Calculated properties

- AgInCl4 (C2/m), +1.5% biaxial strain in the (100) plane: PBE+D3(BJ) cell length a 11.70 Å, lattice parameter b 3.876 Å, lattice constant c 6.917 Å, D_calc 3.951 g/cm^3, average nearest-neighbour interatomic distance 2.569 Å, shortest center-to-vertex distance in the In coordination polyhedron 2.482 Å
- monoclinic Sc5N4P (C2/m), -0.5% uniaxial strain along [010]: LDA (VWN) N(E) within ~0.2 eV of EF 0.089 states/eV per atom
- rhombohedral SnCdF6 (R-3): GGA-PBE frequency of the lowest Γ-point optical mode (negative values denote imaginary frequencies) 84.70 1/cm, direction-averaged optical dielectric constant 2.241, static refractive index n(0) averaged over directions 1.497, ne − no 0.013
- InGaSbAs (P3m1): PET-MAD-S 1.6 (machine-learned potential) C44 23.64 GPa, ν (Hill average) 0.269, Vickers hardness (empirical model) 4.341 GPa, aggregate compressional wave velocity VP 4.059 km s⁻¹, speed of sound (shear waves, polycrystal) 2.282 km s⁻¹, Debye temperature ΘD from the average sound velocity 247.0 K
- AgCu2AuSn2 (I4mm): PET-OMat-S (machine-learned potential) C44 31.27 GPa, ν (Hill average) 0.354, aggregate compressional wave velocity VP 3.399 km s⁻¹, speed of sound (shear waves, polycrystal) 1.613 km s⁻¹, Debye temperature ΘD from the average sound velocity 203.5 K
- cubic CdAu2Ca (Fm-3m): optB88-vdW N(E) within ~0.2 eV of EF 0.389 states/eV per atom, mean Fermi speed 9.062 10⁵ m/s, Voigt–Reuss–Hill shear modulus 17.97 GPa, Young's modulus (Voigt–Reuss–Hill average) 49.54 GPa, C11 81.27 GPa, C12 61.35 GPa
- ordered BiBr1.5I1.5, ultrathin sheet, +1.2% uniaxial strain in its plane, at right angles to a shortest lattice vector: GGA-PBE (remark: doubtful) CBM depth below vacuum 4.1 eV
- hexagonal SnMoSe4 (P-6m2), on the lattice of MoReSe4: LDA N(E) within ~0.2 eV of EF 0.341 states/eV per atom
- hexagonal Mg4As2Se (P-6m2): HSE03 calculated VBM–CBM gap 1.1 eV
- cubic TiO2 (titanium dioxide) (Fd-3m), at 3 GPa: GGA-PBE cell length a 8.317 Å, D_calc 1.844 g/cm^3, average nearest-neighbour interatomic distance 1.801 Å, shortest center-to-vertex distance in the O coordination polyhedron 1.801 Å, first-shell O bond distance (max.) 1.801 Å, dilatation ΔV/V -3.066 %; vs lab value: TiO2 (phase not stated) at ambient pressure: density = 4.25 g/cm³ (theoretical density)
- SiGe (P3m1): PET-OMAD-S (machine-learned potential) mean atomic volume 21 Å³/atom
- orthorhombic Hf3N2O3 (Cmcm), +1.5% uniaxial strain along [001]: rev-vdW-DF2 calculated Eg^dir 3.527 eV
- orthorhombic Cs3Cl2Br (Immm), -3.6% uniaxial strain along [100], other dimensions held: vdW-DF-cx (remark: doubtful) directionally averaged hole effective mass (harmonic mean) 1.652 mₑ
- orthorhombic ordered Sn0.5Si0.5O2 (C2221), +1.6% uniaxial strain along [100]: r²SCAN calculated Eg^dir 3.517 eV
- cubic In2Ge2O7 (indium germanate) (Fd-3m), +3.6% biaxial strain in the (001) plane: CHGNet 0.3.0 (machine-learned potential) mean atomic volume 12 Å³/atom; vs lab value: unstrained In2Ge2O7 (C2/m): volume = 12.73 Å³/atom (300 K, diffraction)
- tetragonal NbZrPb2O6 (P4/mmm), +1% biaxial strain in the (001) plane: GGA-PBEsol N(E) within ~0.2 eV of EF 0.446 states/eV per atom, strain energy 2.969 meV atom⁻¹, average in-plane normal stress (+ tensile, − compressive) 3.478 GPa
- Ge5SiN8 (Pm), +2% uniaxial strain along [001], other dimensions held: GGA-PBE average nearest-neighbour interatomic distance 1.830 Å, shortest center-to-vertex distance in the Ge coordination polyhedron 1.842 Å, first-shell Ge bond distance (max.) 1.907 Å
- monoclinic CrMo3CN3 (Pm), at 3 GPa: GGA-PBEsol N(E) within ~0.2 eV of EF 0.513 states/eV per atom
- orthorhombic CdCa3O4 (Cmmm), -0.5% uniaxial strain along [100]: GGA-PBEsol cell length a 6.655 Å, lattice parameter b 9.523 Å, lattice constant c 3.379 Å, D_calc 4.600 g/cm^3, average nearest-neighbour interatomic distance 2.360 Å, shortest center-to-vertex distance in the Ca coordination polyhedron 2.345 Å
- orthorhombic ZrSi (zirconium monosilicide) (Cmmm): GGA-PBEsol mean atomic volume 18 Å³/atom; vs lab value: ZrSi (Cmcm): volume = 17.49 Å³/atom (diffraction)
- rhombohedral Ru3W2 (R-3m): PET-OMat-S (machine-learned potential) Voigt–Reuss–Hill shear modulus 107.8 GPa, Young's modulus (Voigt–Reuss–Hill average) 286.1 GPa, C11 429.3 GPa, C12 208.8 GPa, C13 180.2 GPa, C33 482.5 GPa
- TiRuO4 (Pmn21): GGA-PBEsol first-shell O bond distance (max.) 1.988 Å
- tetragonal Co6NbW (P4/mmm): r²SCAN+rVV10 (remark: doubtful: it includes the strain energy of another functional's geometry) enthalpy of formation 0.1 eV per atom
- orthorhombic CsPbCl3 (cesium lead chloride) (Pnma), on the lattice of CsPbBr3: LDA calculated VBM–CBM gap 3.0 eV
- tetragonal TaGeSi (I4mm), on the lattice of WGeSi: r²SCAN N(EF) 0.243 states/eV per atom, mean Fermi speed 8.865 10⁵ m/s
- Ruddlesden-Popper barium orthostannate, +3% biaxial strain in the (001) plane, other dimensions held: rigid-ion Morse (force field) frequency of the lowest Γ-point optical mode (negative values denote imaginary frequencies) 80.24 1/cm
- hexagonal Co3ScP2 (P6/mmm): GGA-PBE mean atomic volume 12 Å³/atom
- hexagonal PbSi4C7 (P-6), at 2 GPa: GW (G₀W₀@PBE) calculated VBM–CBM gap 0.4 eV
- Ta2NbAl9 (Fmmm), -0.8% uniaxial strain along [001]: GGA-PBEsol N(E) within ~0.4 eV of EF 0.181 states/eV per atom, strain energy 0.977 meV atom⁻¹, σ_uniaxial (tensile > 0) -2.519 GPa
- monoclinic Ni2PtNbSi4 (Pm): GGA-PBEsol average distance from the Nb site to its 16 nearest neighbors 3.018 Å
- monoclinic ordered Si2.5Ge0.5N4 (Pm), +0.75% biaxial strain in the (001) plane: GGA-PBE first-shell Si bond distance (max.) 1.775 Å, (001) out-of-plane strain -0.538 %
- hexagonal ReSeTe (P-6m2), on the lattice of WSeTe: rev-vdW-DF2 N(E) within ~0.2 eV of EF 0.904 states/eV per atom, spin polarization near EF 8.55 %, largest single-site spin moment (m_max) 0.414 μB